TASK predicts that CsAlS2 in C2/c (on the lattice of CsAlSe2) has an average electron effective mass of 0.44 m₀.
r2SCAN gives orthorhombic NbTiSb in No. 62 a D_calc of 7.550 g/cm3, an average nearest-neighbor distance of 2.798 Å, a cell parameter a of 7.076 Å, a b-axis length of 3.647 Å, a unit-cell parameter c of 8.950 Å and a minimum distance from Nb to any other atom of 2.777 Å.
PBEsol gives HgIn7 in Fm-3m a density of states within about 0.2 eV of the Fermi energy of 0.382 states/eV per atom.
TM predicts that hexagonal SnIn₄C₂S in No. 187 has a density of states within about 0.2 eV of the Fermi energy of 0.195 states/eV per atom.
HSE06 gives orthorhombic TaSrNO₂ in No. 46 (biaxially strained by -3% in the (001) plane) a computed min. direct gap of 1.837 eV, a strain energy of 34.28 meV per atom and an avg. in-plane stress (+ = tension) of -13.47 GPa. Measurements on unstrained TaSrNO2 (tetragonal perovskite, I4/mcm) find a band gap of 2.1 eV (powder, diffuse reflectance).
r2SCAN+SOC gives orthorhombic ZrPbO₃ in No. 38 (-1.5% [001] uniaxial strain) a directionally averaged hole effective mass (harmonic mean) of 0.605 m₀, a strain energy of 1.479 meV per atom and a stress along the uniaxial loading direction (positive for tension) of -2.163 GPa.
PBEsol gives tetragonal CoLa₂MgC in No. 123 (P = 2 GPa) a mean atomic volume of 20.6 Å³ per atom.
PBEsol gives MnTe in F-43m (+0.75% biaxial strain in the (111) plane) a μ_orb of the most magnetic element of 0.030 Bohr magnetons, a strain energy of 0.407 meV per atom and an avg. in-plane stress (+ = tension) of 0.376 GPa.